Computed values

At the PBEsol level, AlB2-type magnesium diboride shows a single-crystal elastic constant C13 of 33.28 GPa, a single-crystal elastic constant C33 of 270.4 GPa, a single-crystal elastic constant C44 of 77.44 GPa, an isotropic Poisson ratio (VRH) of 0.175, an aggregate compressional wave velocity V_P of 10.90 km s⁻¹ and a transverse wave speed c_T in a polycrystalline solid of 6.840 km s⁻¹. When it is measured, the Poisson's ratio is 0.181 (ceramic, resonant ultrasound spectroscopy).
At the r2SCAN level, AlCdPTe (space group R3m) shows a single-crystal elastic constant C13 of 35.84 GPa, a single-crystal elastic constant C33 of 128.2 GPa, a single-crystal elastic constant C44 of 22.53 GPa, an isotropic Poisson ratio (VRH) of 0.298, an aggregate compressional wave velocity V_P of 4.567 km s⁻¹ and a transverse wave speed c_T in a polycrystalline solid of 2.451 km s⁻¹.
According to PBEsol, CdMgSTe (space group R3m) has a single-crystal elastic constant C13 of 31.81 GPa, a single-crystal elastic constant C33 of 77.19 GPa, a single-crystal elastic constant C44 of 12.30 GPa, an isotropic Poisson ratio (VRH) of 0.355, an aggregate compressional wave velocity V_P of 3.903 km s⁻¹ and a transverse wave speed c_T in a polycrystalline solid of 1.852 km s⁻¹.
According to rVV10, BiInS3 (space group R3m) has a single-crystal elastic constant C13 of 21.99 GPa, a single-crystal elastic constant C33 of 41.81 GPa, a single-crystal elastic constant C44 of 10.91 GPa and an isotropic Poisson ratio (VRH) of 0.349.